1. Al6CuPt2Ti3 [#44], +3% biaxial strain in the (010) plane: TPSS volume per atom 15 Å³ per atom
2. Ni4GeSi3 [Pm], -1.2% biaxial strain in the (010) plane: SevenNet-l3i5 (machine-learned potential) volume per atom 12 Å³ per atom
3. AlGaIn5N7 [#160], -2.4% biaxial strain in the (0001) plane: GFN1-xTB (tight binding) volume per atom 15 Å³ per atom
4. MgO3Si [#44], started as Imm2: SevenNet-0 (machine-learned potential) volume per atom 9 Å³ per atom; vs observed: MgO3Si (Pbca): volume = 10.39 Å³/atom (diffraction)
5. HgO4Zn3 [#156]: MACE-MPA-0 (machine-learned potential) volume per atom 14 Å³ per atom
6. LuO6ScTi2 [#164], +2.4% biaxial strain in the (10-10) plane: SevenNet-l3i5 (machine-learned potential) volume per atom 12 Å³ per atom
7. As2Ga4InP3 [#160]: AM05 volume per atom 23 Å³ per atom
8. Hf2MgO6Zn [#146], at 6 GPa: GGA-PBEsol volume per atom 11 Å³ per atom
9. Cd2O8SSe [#38]: CHGNet 0.3.0+D3(BJ) (machine-learned potential) volume per atom 14 Å³ per atom
10. HfTiC2 [C2/m], +1.2% biaxial strain in the (100) plane: PET-OMAD-S (machine-learned potential) volume per atom 11 Å³ per atom
11. Ge3Si [#187], -1.5% uniaxial strain along [0001]: LDA volume per atom 22 Å³ per atom
12. Bi [#194]: PET-OMat-S (machine-learned potential) volume per atom 31 Å³ per atom; vs observed: Bi (R-3m): volume = 35.38 Å³/atom (diffraction)
13. CMoTi [#157]: PET-MAD-S 1.6 (machine-learned potential) volume per atom 13 Å³ per atom
14. In2GaAlAs4 [P3m1]: PET-OMat-S (machine-learned potential) volume per atom 27 Å³ per atom
15. MgP4Zn5 [#111]: GGA-PBE volume per atom 19 Å³ per atom
16. AsGa2Sb [#25]: MACE-MPA-0 (machine-learned potential) volume per atom 27 Å³ per atom
17. Cu2Se4SnZn [#121], +1.6% biaxial strain in the (001) plane: GGA-PBEsol volume per atom 23 Å³ per atom; vs observed: unstrained Cu2Se4SnZn (I-42m): volume = 22.93 Å³/atom (diffraction)
18. epsilon-FeSi [P213]: GGA-PBEsol volume per atom 11 Å³ per atom
19. Be2NiMgAl2 [Pm], at 12 GPa: GGA-PBE volume per atom 12 Å³ per atom
20. Li2NbO6Ta [#5]: SevenNet-l3i5 (machine-learned potential) volume per atom 13 Å³ per atom
21. hcp Ru [P63/mmc], at 4 GPa: rSCAN volume per atom 13 Å³ per atom; vs observed: Ru (P63/mmc) at ambient pressure: volume = 13.57 Å³/atom (diffraction)
22. O3Ru2 [#15]: GFN1-xTB (tight binding) volume per atom 11 Å³ per atom
23. MoReTe4 [C2/m], +1.2% uniaxial strain along [010]: rev-vdW-DF2 volume per atom 25 Å³ per atom
24. cubic O3SrZr: MACE-MPA-0 (machine-learned potential) volume per atom 15 Å³ per atom; vs observed: O3SrZr (Pnma): volume = 13.79 Å³/atom (diffraction)